Calculated properties

With vdW-DF3-opt2, we obtain for a (001)-oriented InP surface [P42/mnm, no. 136] (t_film = 18.7 Å) an ionisation energy of 5.30 eV. Experimentally, InP (F-43m) has an ionisation energy of 5.7 eV (photoemission threshold).
Calculations on a gold-on-hafnium substitution in zircon-type HfSiO4 (on 1 of 8 sublattice sites) with r2SCAN (remark: doubtful: it includes the strain energy of another functional's geometry) yield a ΔE_sub of 15.35 eV.
With LDA+SOC, we obtain for the (101) surface of ZrAu [P4/mmm] (9.8 Å film) a density of states within about 0.2 eV of the Fermi energy of 1.216 states/eV per atom.
With GAM, we obtain for the (100) surface of ZrIrP [Pnma] (9.7 Å film) a density of states within about 0.2 eV of the Fermi energy of 0.456 states/eV per atom.
With r2SCAN, we obtain for RbCO [Fmmm] a calculated bandgap of 2.79 eV.
Calculations on RbYTl2I6 [R3, no. 146] with PBEsol yield a Debye temperature derived from elastic moduli of 66.80 K.
With HSE06, we obtain for a neutral Ge interstitial in FeNi2GeO6 [R3] (40-atom cell, from the pure elements) (remark: doubtful: it includes the strain energy of another functional's geometry) a formation energy of -5.62 eV.
Calculations on ScZnGaO4 [R3m, no. 160] with B3LYP yield a calculated widest gap in the density of states around EF of 4.521 eV and a calculated HOMO-LUMO energy gap ΔEHL of 4.521 eV.
With r²SCAN+rVV10, we obtain for Zr4C2O [C2/m, no. 12] a formation energy of -1.49 eV atom⁻¹.
With GW (G0W0@r²SCAN), we obtain for ordered Sc0.625In0.25Al0.125N [C222, no. 21] a calculated widest gap in the density of states around EF of 1.938 eV and a calculated HOMO-LUMO energy gap ΔEHL of 1.938 eV.
Calculations on the (001) surface of rock-salt InSe [Fm-3m] (11.6 Å film) with r2SCAN (remark: doubtful) yield a work function Φ of 4.27 eV. As measured, InSe (R3m) has a work function of 4.5 eV ((001) face, XPS secondary-electron cutoff).
With r2SCAN, we obtain for a copper-on-platinum substitution (next to 8 Pt and 4 V) in TiVPt6 [P4/mmm, no. 123] (on 1 of 24 sublattice sites) a ΔE_sub of 0.58 eV.